At the r2SCAN level, tetragonal TeOCl4 (#87) (on the lattice of WOCl4) shows a calculated energy gap of 1.2 eV.
At the rev-vdW-DF2 level, tetragonal PtNiCu3Al5 (#99) shows a calculated energy gap of 0.0 eV.
At the MS-PBEl level, lonsdaleite Ge (+3% biaxial strain in the (11-20) plane) shows a calculated energy gap of 0.0 eV.
At the PBEsol level, MgRuAgIn (P-42m) shows a calculated energy gap of 0.0 eV.
According to rMGGAC, SeS (P1) (+3% biaxial strain in the (001) plane) has a calculated energy gap of 2.6 eV.
At the PBEsol level, MgTi3Ru4 (R-3m) (+1% biaxial strain in the (0001) plane) shows a calculated energy gap of 0.0 eV.
According to rev-vdW-DF2, tetragonal Sc4ZrCd5 (#123) has a calculated energy gap of 0.0 eV.
At the M11 level, Li3SbO4 (I4/mmm) shows a calculated energy gap of 9.1 eV.
At the HSE06 level, monoclinic MgGa2Se2S2 (#5) shows a calculated energy gap of 2.7 eV.
At the SOGGA level, monoclinic Al6N3As2Sb (#8) (on the lattice of Ga6N3As2Sb) shows a calculated energy gap of 0.0 eV.
At the HSE06 level, trigonal Ba3ZrTi2O9 (#164) shows a calculated energy gap of 3.7 eV.
At the HSE06 level, hexagonal NbMoC2 (#189) shows a calculated energy gap of 0.0 eV.
According to HSE06, monoclinic ordered Ga0.375Al0.625P0.125As0.875 (#6) (+1.6% uniaxial strain along [001], other dimensions held) has a calculated energy gap of 1.9 eV.
At the AM05 level, Ge3Si3C2 (Pm) shows a calculated energy gap of 0.0 eV.
According to PBEsol, Au5CoNi2 (I4/mmm) has a calculated energy gap of 0.0 eV.
At the LDA (VWN) level, gamma-GaSe (+2.4% uniaxial strain along [1-100]) shows a calculated energy gap of 0.5 eV. Experimentally, unstrained GaSe (R3m) has a band gap of 2.0 eV.